First-principles data

COSe (R3m) / DSH / theoretical electronic band gap 7.4 eV
RbAuICl (R3m) / HSE06 hybrid DFT / theoretical electronic band gap 4.3 eV
Ag2PbTe3 (Imm2) / HSE06 hybrid DFT / theoretical electronic band gap 0.0 eV
Ti2Sn3S7Se3 (P3m1), uniaxially strained by -0.75% along [11-20] / HSE06+D3(BJ) / theoretical electronic band gap 0.6 eV
ZnBiI (Cmcm), uniaxially strained by +1.6% along [001] / HSE06+D3(BJ) / theoretical electronic band gap 0.4 eV
WCu2Ni (Pmmm), on the lattice of WPt2Ni / HSEsol+SOC / theoretical electronic band gap 0.0 eV
Ti6Al3CN2 (C2/m), with the lattice vectors of Hf6Al3CN2 / AM05 / theoretical electronic band gap 0.0 eV
rubidium iodate (Pmn2_1) / r2SCANh / theoretical electronic band gap 3.7 eV [experiment: RbIO3 (R3m): band gap 4.0 eV (powder)]
BSe (R-3m) / DD-r2SCANH / theoretical electronic band gap 2.9 eV
TeAsCl (P63mc), -1.2% uniaxial strain along [1-100] / DFT-LDA / theoretical electronic band gap 1.2 eV
silver gallium selenide (P4_2/m), with the lattice vectors of AuGaSe2 / HSE06 hybrid DFT / theoretical electronic band gap 3.2 eV [experiment: unstrained AgGaSe2 (chalcopyrite, I-42d): band gap 1.8 eV (298 K)]
Al2GaBAs4 (Pmm2) / GW (G0W0@r2SCAN) / theoretical electronic band gap 1.4 eV